Simulation summary

PBEsol+DMFT predicts that Rb2AgRhH6 (space group P-3m1) has a largest persistent d-electron local moment in the paramagnet of 0.030 μB and a max. instantaneous d moment of 1.067 μB.

PET-MAD-S 1.6 (machine-learned potential) predicts that LiRhTe2 (space group P-3m1) has a cell volume per atom of 22 Å³ per atom.

Stillinger-Weber (force field) predicts that Zn5Se2S2Te (space group Imm2) has a Hill shear modulus of 33.41 GPa, a modulus of elasticity (Hill average) of 88.16 GPa, a maximum phonon frequency at Γ (simulation cell) of 431.6 1/cm, a mixing energy relative to Zn$_5$Se$_4$Te and Zn$_5$S$_4$Te in the Imm2 structure of 2.647 meV/atom, a Poisson's ratio from the Hill-averaged bulk and shear moduli of 0.319 and a v$_L$ (polycrystal) of 5.058 km/s.

DFT (r2SCAN) gives AlB2-type MnB$_2$ a cell volume per atom of 8 Å³ per atom. Measurements on it find a volume of 7.93 Å³/atom (diffraction).

AM05 gives CrB$_4$ (space group Immm, #71) (+1.6% strain along the [100] axis, no transverse cell relaxation) a density of states N(E) averaged over approximately E$_F$ ± 0.2 eV of 0.123 states/eV per atom.

DFT (r2SCAN) predicts that Ba2FeSbO6 (space group Fm-3m) (remark: not the ground state) has a maximum local spin moment of 4.066 μB.

DFT (r2SCAN) gives Ga$_2$Al$_2$Bi$_3$Sb (space group C2, #5) an average distance between Bi and its 4 nearest neighbours of 2.749 angstrom and an average distance between Sb and its 4 nearest neighbours of 2.682 angstrom.

hybrid DFT (HSE06) predicts that Tl$_3$TaS$_4$ (space group I$\bar{4}$3m, #217) has a theoretical energy gap of 3.3 eV. When it is measured, the optical gap is 2.6 eV (optical transmittance edge).

DFT (PBEsol) predicts that PuCl$_3$ (space group P6$_3$/m, #176) has a net magnetization of 1.2 μ_B/atom.

optB88-vdW gives In5Cl2Br3 (space group C2/m) a cell volume per atom of 35 Å³ per atom.

DFT-LDA gives NaLiSe$_2$ (space group P$\bar{6}$m2, #187) a bulk modulus B of 37 GPa.

PET-MAD-S 1.6 (machine-learned potential) gives Li3H2F (space group Immm) a cell volume per atom of 8 Å³ per atom.

BLYP predicts that Sr$_3$PN (space group Cm, #8) has a directionally averaged hole effective mass (harmonic mean) of 1.059 m_e.

DFT (r2SCAN) predicts that AuCuInGaTeSe$_3$ (space group P1, #1) has an elastic-constant Debye temperature T$_D$ of 192.7 K.

DFT (r2SCAN) predicts that LaCoNiAs$_2$ (space group I$\bar{4}$m2, #119) (under uniaxial strain of -1% in the [001] direction) (remark: doubtful: it relaxed to a cell whose proportions differ from the given one's by over 8%; without LO-TO splitting) has a highest Γ-point phonon frequency of 250 1/cm.

HSE12 gives Sc$_3$MoRu$_4$ (space group P4/mmm, #123) a density of states N(E) averaged over approximately E$_F$ ± 0.2 eV of 0.305 states/eV per atom.